First-principles data

| formula | symmetry | system | theory | remark | result | expt. |
|---|---|---|---|---|---|---|
| orthorhombic RhHfGe | Pnma | (210) surface plane | r2SCAN meta-GGA | - | electron work function 4.46 eV | - |
| orthorhombic Ti6Ge5 | Ibam | (010) surface plane | BEEF-vdW, on RPBE's structures | - | E_ads(O) from BEEF-vdW -2.56 eV | - |
| monoclinic AgSeO3 | C2/m | - | r2SCAN+rVV10 | - | volumetric mass density 5.02 g cm⁻³; formation energy with respect to competing phases 56 meV/atom; cohesive energy E_c 3.45 eV per atom | - |
| tetragonal Ni2Hf | I4/mmm | - | r2SCAN meta-GGA | - | volumetric mass density 11.82 g cm⁻³; formation energy with respect to competing phases 124 meV/atom; cohesive energy E_c 5.60 eV per atom; DOS at E_F 0.78 per eV per atom | - |
| tetragonal Sn2GaLa5 | I4/mcm | (001) surface plane | r2SCAN meta-GGA | - | electron work function 3.00 eV | - |
| MgSn2O5 | Cmcm | temperature: 300, carriers: electrons, doping: 19 | r2SCAN meta-GGA | - | longitudinal elastic modulus (AMSET input) 242 GPa | - |
| rhombohedral Zn7Mg2 | R-3m | (0001) surface plane | r2SCAN meta-GGA | perhaps lowered by a distortion | surface energy 0.90 J/m2 | - |
| hexagonal AlZr4C3 | P63/mmc | neutral Al vacancy | r2SCAN meta-GGA | - | change in total cell magnetization due to one vacancy 0.00 μ_B | - |
| hexagonal Ag5Ca3 | P-62m | compare: mixture | DFT (PBEsol) | - | PBEsol band gap 0.00 eV | - |
| hexagonal cadmium telluride (CdTe) | P6422 | - | r2SCAN+rVV10 | - | average volume per atom 30.8 Å3/atom | CdTe (F-43m): volume = 34.01 Å³/atom (diffraction) |
| cubic Al2Ni6Tb3 | Im-3m | (100) surface plane, NSP calculation | r2SCAN meta-GGA | - | surface energy 1.65 J/m2 | - |
| tetragonal NiHfSi2 | P4/nmm | (101) surface plane, NSP calculation | r2SCAN meta-GGA | - | electron work function 4.87 eV | - |